First-principles data

Zr2GaB (R-3m), +1% biaxial strain in the (11-20) plane / DFT (r2SCAN) / mean atomic volume 18.0 A^3/atom
Ti₃VC₃N (R3m, No. 160) / PET-MAD-S 1.6 (machine-learned potential) / mean atomic volume 9.7 A^3/atom
Si₂C₃ (Imma, No. 74) / rVV10 / mean atomic volume 11.5 A^3/atom
Sn₇Ge₄Si (P3m1, No. 156) / DFT (PBEsol) / mean atomic volume 29.3 A^3/atom
MnRuRhGa (R3m, No. 160), P = 6 GPa / hybrid DFT (HSE06) / mean atomic volume 13.2 A^3/atom
Lu₄Ge₃ (I4̄3d, No. 220), P = 1.5 GPa / DFT (PBEsol) / mean atomic volume 21.6 A^3/atom
ordered Hf₀.₇₅Ti₀.₂₅Se₂ (R3̄m, No. 166) / BEEF-vdW / mean atomic volume 27.2 A^3/atom
tetragonal strontium zirconium oxide, P = 3 GPa / DFT (PBEsol) / mean atomic volume 13.5 A^3/atom [experiment: SrZrO3 (Pnma) at ambient pressure: volume = 13.79 Å³/atom (diffraction)]
ordered Mg₀.₇₅Zn₀.₂₅S₀.₅Se₀.₅ (P3m1, No. 156) / vdW-DF / mean atomic volume 25.2 A^3/atom
Ti6C3S2 (C2/m), +2% biaxial strain in the (100) plane / DFT (PBEsol) / mean atomic volume 13.1 A^3/atom
Hf₂N₂Se (P6₃/mmc, No. 194), ε_biax = -1.6% in the (0001) plane / PET-OMat-S (machine-learned potential) / mean atomic volume 14.8 A^3/atom
beta-tin(II) selenide, P = 2 GPa / r²SCAN+rVV10 / mean atomic volume 25.2 A^3/atom [experiment: SnSe (Fm-3m) at ambient pressure: volume = 27.27 Å³/atom (diffraction)]
Tl5Sn3 (P4/mmm) / optB88-vdW / mean atomic volume 31.1 A^3/atom
Ta2V4FeIr (Pm), +0.5% uniaxial strain along [010] / DFT (r2SCAN) / mean atomic volume 14.2 A^3/atom
Ag₃NbS₃Se (R3m, No. 160) / DFT-LDA / mean atomic volume 25.2 A^3/atom
NaCu₃Se₂ (R3̄m, No. 166) / PET-OMat-S (machine-learned potential) / mean atomic volume 18.3 A^3/atom
Hf₅NbC₃ (P31m, No. 157) / PET-OMAD-S (machine-learned potential) / mean atomic volume 15.7 A^3/atom
WCo₄ (I4/m, No. 87) / PET-OMat-S (machine-learned potential) / mean atomic volume 11.6 A^3/atom
InGaP2 (P3m1) / DFT (r2SCAN) / mean atomic volume 22.9 A^3/atom
Sc5Ru4In (P4/mmm) / hybrid DFT (HSE06) / mean atomic volume 17.5 A^3/atom
ordered Hg₀.₂Zn₀.₈Te (R3m, No. 160), -1% axial strain in the [0001] direction / DFT (PBEsol) / mean atomic volume 29.1 A^3/atom
Mn2Se3 (R-3c) / DFT (PBEsol) / mean atomic volume 17.6 A^3/atom
ordered Cd₀.₂₅Mg₀.₇₅S₀.₇₅Te₀.₂₅ (R3m, No. 160) / PET-OMat-S (machine-learned potential) / mean atomic volume 26.3 A^3/atom
MgZn₂Te₃ (I4̄m2, No. 119) / DFT (PBEsol) / mean atomic volume 29.7 A^3/atom
SiF4 (I-43m), at 2 GPa / CHGNet 0.3.0+D3(BJ) (machine-learned potential) / mean atomic volume 13.4 A^3/atom
PtCuPTe₂ (Cmc2₁, No. 36) / PET-OMat-S (machine-learned potential) / mean atomic volume 22.0 A^3/atom
Ta₅TiSi₈ (Amm2, No. 38) / DFT (r2SCAN) / mean atomic volume 15.1 A^3/atom
ruthenium oxide (C2/m, No. 12), ε_biax = +0.5% in the (001) plane / GFN1-xTB (tight binding) / mean atomic volume 11.2 A^3/atom [experiment: unstrained RuO2 (P42/mnm): volume = 10.45 Å³/atom (diffraction)]
Ba₃Fe₂CuO₈ (Pmmm, No. 47) / DFT (PBEsol) / mean atomic volume 12.8 A^3/atom
RbCuWO₄ (I4̄, No. 82), ε_biax = -1.5% in the (001) plane / DFT (r2SCAN) / mean atomic volume 18.4 A^3/atom
Ca2In (Pnma) / PET-OMat-S (machine-learned potential) / mean atomic volume 32.5 A^3/atom [experiment: volume = 32.53 Å³/atom (diffraction)]
zinc metasilicate (Pmma, No. 51) / rev-vdW-DF2 / mean atomic volume 11.5 A^3/atom [experiment: ZnSiO3 (C2/c): volume = 11.05 Å³/atom (diffraction)]